{"compound": "Ba1 Sn5", "space_group": "P6/mmm", "method": "r²SCAN", "lattice constant a [Å]": 5.400, "lattice constant c [Å]": 7.232, "experiment": "a = 5.37, c = 7.097 Å (hexagonal, single crystal, 300 K, single-crystal X-ray diffraction)"}
{"compound": "layered hexagonal (held flat) Al0.75Sc0.25N with Ge on 12.5% of the cation sites and compensating vacancies on 4.17% of the cation sites", "system": "stress-free, one quasi-random Al28Sc12Ge6N48 cell", "method": "LDA", "remark": "not checked against measurements", "lattice constant a [Å]": 3.382, "lattice constant c [Å]": 4.245}